Calculated properties

Within r²SCAN, AlSc₃Si₂ (No. 71) (+2.25% shear deformation between [100] and [010]) is found to have a DOS near E_F (about ±0.2 eV) of 0.548 states/eV per atom, an E_strain of 3.106 meV per atom and a shear stress of 2.356 GPa.

Within rVV10, Ge3S5Se (Cm) (+1% biaxial strain in the (001) plane) (remark: without LO-TO splitting) is found to have a highest optical phonon frequency at Γ of 349 cm⁻¹.

SrWF6 (P312) was studied in PBEsol+U, where its lowest optical-branch frequency at the BZ center (negative for an imaginary mode) equals 53.26 cm⁻¹.

Ba₃Li₂Zn (No. 123) was studied in PET-OMAD-S (machine-learned potential), where its c44 equals 10.24 GPa, its VRH Poisson's ratio equals 0.209, its longitudinal wave speed c_L in a polycrystal equals 2.624 km/s, its aggregate shear-wave velocity V_S equals 1.592 km/s and its Debye temperature from elastic wave velocities equals 157.1 K.

VIr2Zn (P4/mmm) was studied in MACE-MPA-0 (machine-learned potential), where its bulk modulus equals 224 GPa.

NaRhSe2 (P-3m1) was studied in GGA-PBEsol, where its E_form equals -0.71 eV atom⁻¹.

Within r2SCAN+D4, ordered Mg₀.₄Zn₀.₆Te (No. 119) (ε_[110] = -0.75%, uniaxial) is found to have a computed energy gap of 2.09 eV.

K (Im-3m) (+1% biaxial strain in the (001) plane) was studied in GGA-PBEsol, where its mean atomic volume equals 71.3 Å^3/atom. In experiments on unstrained K (Im-3m), the volume is 75.62 Å³/atom (diffraction).

B₂La₂NiPtRh₄ (No. 139) was studied in GGA-PBEsol, where its c33 equals 310.1 GPa, its c44 equals 42.16 GPa, its VRH Poisson's ratio equals 0.346, its longitudinal wave speed c_L in a polycrystal equals 4.970 km/s, its aggregate shear-wave velocity V_S equals 2.409 km/s and its Debye temperature from elastic wave velocities equals 327.0 K.

VSnS2Se2 (P-3m1) (+2% biaxial strain in the (0001) plane) was studied in HSE06+D3(BJ), where its mean atomic volume equals 21.2 Å^3/atom.

Within GGA-PBEsol, Li₂PbSe₄Th (No. 10) is found to have an E_form of -1.23 eV atom⁻¹.

Within r²SCAN, Al₉CaY₂ (No. 166) is found to have a phonon-induced electrical resistivity parallel to the basal plane at room temperature of 32.17 uOhm cm, a c-axis ρ_e-ph at room temperature of 36.73 uOhm cm, an electron-phonon coupling strength λ of 0.357 and an average distance an electron travels between collisions at room temperature of 6.957 nm.

In₂PbRb₂Sn (No. 99) (+3.6% shear deformation between [001] and [110]) was studied in GGA-PBEsol (remark: doubtful), where its DOS near E_F (about ±0.2 eV) equals 0.194 states/eV per atom.

AsIn₆P₃Sb₂ (No. 1) was studied in mBJ, where its computed energy gap equals 0.58 eV.

F₆Ge₄S (No. 146) was studied in LDA, where its hole conductivity effective mass (directional harmonic mean) equals 0.923 m_e.

Ba₂BiO₆Ta (No. 12) was studied in HSE06, where its density equals 8.055 g cm⁻³, its mean nearest-neighbor separation equals 2.167 Å, its lattice parameter a equals 10.44 Å, its unit cell dimension b equals 6.037 Å, its lattice constant c equals 6.094 Å and its β (conventional cell) equals 125.3 °.

Within revTPSS, Al₆As₂PSb₃ (No. 156) (biaxially strained by +0.75% in the (0001) plane) is found to have a computed energy gap of 0.50 eV.

delafossite PdCoO2 (R-3m) (at 5 GPa) was studied in r²SCAN (remark: doubtful: two programs disagree under PBEsol), where its ω_p ∥ c equals 0.249 eV and its ρ_0λ along c equals 5496 10⁻¹⁶ Ω m². In the lab, PdCoO2 (R-3m) at ambient pressure shows a plasma energy of 0.285 eV (single crystal, along c, 295 K, polarized reflectance).

Within GGA-PBEsol, α-Si3N4 (P31c) (+4.5% biaxial strain in the (11-20) plane, other dimensions held) (remark: doubtful: the cell isn't fully relaxed) is found to have a lowest optical-branch frequency at the BZ center (negative for an imaginary mode) of 202.4 cm⁻¹, an average electronic part of the relative permittivity of 4.502 and a n_avg (long-wavelength limit, mean over directions) of 2.122. In experiments on unstrained Si3N4 (amorphous), the electronic permittivity is 4.2. In experiments on unstrained Si3N4 (α, P31c), the refractive index is 2.1 (single crystal).

AgAlCd₂S₄ (No. 121) was studied in r2SCAN+rVV10+SOC, where its E_form equals -0.90 eV atom⁻¹.

Within GGA-PBEsol, BaN₈OSi₆ (No. 44) is found to have a total (electronic + ionic) dielectric constant of 13.9.

ordered Cd₀.₅Hg₀.₅Se (No. 123) was studied in SCAN (remark: doubtful: it includes the strain energy of another functional's geometry), where its E_form equals -0.33 eV atom⁻¹.

CSi₆Sn (No. 8) was studied in r²SCAN (remark: doubtful: the cell and its end members may not have kept one structure), where its E_mix (ref. SnSi₃ and CSi₃, both Cm) equals 172.0 meV per atom.

Within MACE-MPA-0 (machine-learned potential), ordered Si₀.₅Ge₀.₁₂₅Sn₀.₃₇₅ (No. 146) is found to have an E_form of 0.28 eV atom⁻¹.

Within GGA-PBEsol, CGaNb₂ (No. 160) is found to have a phonon-induced electrical resistivity parallel to the basal plane at room temperature of 12.95 uOhm cm, a c-axis ρ_e-ph at room temperature of 65.25 uOhm cm, an electron-phonon coupling strength λ of 0.340 and an average distance an electron travels between collisions at room temperature of 8.069 nm.

CdMgS₆Si₂ (No. 146) was studied in GGA-PBEsol, where its bulk modulus equals 85 GPa.

IrMoO₆Ru (No. 156) (biaxially strained by -1% in the (0001) plane) was studied in r²SCAN, where its relative change in the (0001) interplanar spacing equals 0.848 %.

CdMg₂S₂Se₄Zn₃ (No. 1) was studied in GGA-PBEsol, where its longitudinal wave speed c_L in a polycrystal equals 4.479 km/s, its aggregate shear-wave velocity V_S equals 2.196 km/s and its Debye temperature from elastic wave velocities equals 256.9 K.

Cl₃P (No. 173) was studied in GLLB-SC (remark: doubtful), where its hole conductivity effective mass (directional harmonic mean) equals 9.142 m_e.

AuLaPd₂ (No. 160) was studied in HSE06, where its lowest optical-branch frequency at the BZ center (negative for an imaginary mode) equals 32.73 cm⁻¹.

ordered Sn₀.₂₅Si₀.₇₅ (No. 63) (-3% (001) biaxial strain, out-of-plane dimension fixed) was studied in SG4, where its DOS near E_F (about ±0.2 eV) equals 0.218 states/eV per atom, its E_strain equals 26.46 meV per atom and its average in-plane stress (σ_xx + σ_yy)/2 (tensile > 0) equals -6.525 GPa.

Within HSE06, AlRu₃ (No. 225) is found to have a lowest optical-branch frequency at the BZ center (negative for an imaginary mode) of 124.6 cm⁻¹.